{"formula": "germanium(II) selenide", "sg": "P6_3mc", "xc": "DFT (LDA)", "cell volume per atom [Å^3/atom]": 26.3, "measured": "GeSe (Pnma): volume = 22.91 Å³/atom (diffraction)"}
{"formula": "α-MgCl2", "sg": "R-3m", "case": "+2.4% biaxial strain in the (0001) plane", "xc": "PBE+D3(BJ)", "cell volume per atom [Å^3/atom]": 22.8, "measured": "unstrained MgCl2 (R-3m): volume = 21.88 Å³/atom (diffraction)"}
{"formula": "InGaAlSb3", "sg": "P3m1", "xc": "DFT (PBEsol)", "cell volume per atom [Å^3/atom]": 30.8}
{"formula": "rock-salt scandium monoantimonide", "xc": "SevenNet-0 (machine-learned potential)", "cell volume per atom [Å^3/atom]": 25.8, "measured": "volume = 25.14 Å³/atom (diffraction)"}
{"formula": "Ca2NaSb3O10", "sg": "P4/mmm", "xc": "MACE-MPA-0 (machine-learned potential)", "cell volume per atom [Å^3/atom]": 14.5}
{"formula": "GaIn3N2As2", "sg": "P-4m2", "case": "under biaxial strain of +1% in the (100) plane", "xc": "MACE-MPA-0 (machine-learned potential)", "cell volume per atom [Å^3/atom]": 20.7}
{"formula": "Y3Au3Sb4", "sg": "I-43d", "case": "+2.4% biaxial strain in the (001) plane", "xc": "DFT (r2SCAN)", "cell volume per atom [Å^3/atom]": 25.0, "measured": "unstrained Y3Au3Sb4 (I-43d): volume = 23.66 Å³/atom (diffraction)"}
{"formula": "LaLuO3", "sg": "C2/m", "case": "-1.5% uniaxial strain along [010]", "xc": "MACE-MPA-0 (machine-learned potential)", "cell volume per atom [Å^3/atom]": 14.7}
{"formula": "Ni6CoIrSi8", "sg": "Pm", "xc": "GFN1-xTB (tight binding)", "remark": "doubtful: it relaxed to a cell whose proportions differ from the given one's by over 8%", "cell volume per atom [Å^3/atom]": 13.8}
{"formula": "Na3SI", "sg": "Pm-3m", "case": "geometry optimized from trigonal R32", "xc": "DFT (PBE)", "cell volume per atom [Å^3/atom]": 30.3}
{"formula": "B2 AlIr", "case": "at 3 GPa", "xc": "DFT (r2SCAN)", "cell volume per atom [Å^3/atom]": 13.3}
{"formula": "lead(II) tellurite", "sg": "P2_1/m", "case": "-1% [010] uniaxial strain", "xc": "SevenNet-0 (machine-learned potential)", "cell volume per atom [Å^3/atom]": 18.0, "measured": "unstrained PbTeO3 (C2/c): volume = 17.79 Å³/atom (diffraction)"}
{"formula": "breathing pyrochlore Cr4InCuS8", "xc": "MACE-MPA-0 (machine-learned potential)", "cell volume per atom [Å^3/atom]": 18.6}
{"formula": "iodic anhydride", "sg": "P2_1/c", "case": "under biaxial strain of -1.5% in the (010) plane", "xc": "MACE-MPA-0 (machine-learned potential)", "cell volume per atom [Å^3/atom]": 16.4}
{"formula": "ZrHfPbBaO6", "sg": "Pmmm", "xc": "DFT (PBEsol)", "cell volume per atom [Å^3/atom]": 14.3}
{"formula": "VFeRu2", "sg": "Fm-3m", "xc": "DFT (PBEsol)", "cell volume per atom [Å^3/atom]": 12.9}
{"formula": "LaSrRbTeO6", "sg": "F-43m", "case": "at 4.5 GPa", "xc": "DFT (PBE)", "cell volume per atom [Å^3/atom]": 15.5}
{"formula": "GaAlN2", "sg": "P3m1", "case": "+1% biaxial strain in the (11-20) plane", "xc": "DFT (PBEsol)", "cell volume per atom [Å^3/atom]": 11.1}
{"formula": "CdCaAsI", "sg": "P-6m2", "xc": "DFT (PBEsol)", "cell volume per atom [Å^3/atom]": 33.5}
{"formula": "PdTiGe", "sg": "P-62m", "xc": "DFT (PBEsol)", "cell volume per atom [Å^3/atom]": 15.2, "measured": "volume = 15.52 Å³/atom (293 K, diffraction)"}
{"formula": "Rb4PtPdF12", "sg": "R-3m", "xc": "PW91", "cell volume per atom [Å^3/atom]": 18.8}
{"formula": "Ta2Ni2Mg2O9", "sg": "P-3c1", "xc": "PBE+U", "cell volume per atom [Å^3/atom]": 11.0}
{"formula": "BiAsSb6Se12", "sg": "Pm", "case": "under biaxial strain of -0.5% in the (001) plane", "xc": "PBE+D3(BJ)", "cell volume per atom [Å^3/atom]": 25.9}
{"formula": "Co4MoHf", "sg": "F-43m", "xc": "AM05", "cell volume per atom [Å^3/atom]": 12.2}
{"formula": "SnHgPb4Se6", "sg": "P-3m1", "xc": "r2SCAN+rVV10", "cell volume per atom [Å^3/atom]": 27.5}
{"formula": "SnSi2Ge3", "sg": "Cm", "case": "Cm order", "xc": "DFT (PBEsol)", "cell volume per atom [Å^3/atom]": 23.7}
{"formula": "orthorhombic perovskite strontium zirconium trioxide", "sg": "Pnma", "case": "+0.75% [010] uniaxial strain", "xc": "rigid-ion Morse (force field)", "cell volume per atom [Å^3/atom]": 14.1, "measured": "unstrained SrZrO3 (Pnma): volume = 13.79 Å³/atom (diffraction)"}
{"formula": "bct Sn", "sg": "I4/mmm", "xc": "DFT (PBE)", "cell volume per atom [Å^3/atom]": 28.5, "measured": "volume = 29.51 Å³/atom (diffraction)"}
{"formula": "HgZnS2", "sg": "P3m1", "xc": "PET-OMat-S (machine-learned potential)", "cell volume per atom [Å^3/atom]": 23.4}
{"formula": "Ni2Co2RuSi10", "sg": "R3m", "case": "-1.5% [1-100] uniaxial strain", "xc": "PET-OMat-S (machine-learned potential)", "cell volume per atom [Å^3/atom]": 13.4}
{"formula": "FeMn3P8", "sg": "P2/m", "xc": "DFT (PBE)", "cell volume per atom [Å^3/atom]": 13.2}
{"formula": "LiAuI4", "sg": "P21/c", "xc": "PBE+D3(BJ)", "cell volume per atom [Å^3/atom]": 31.9, "measured": "volume = 33.09 Å³/atom (diffraction)"}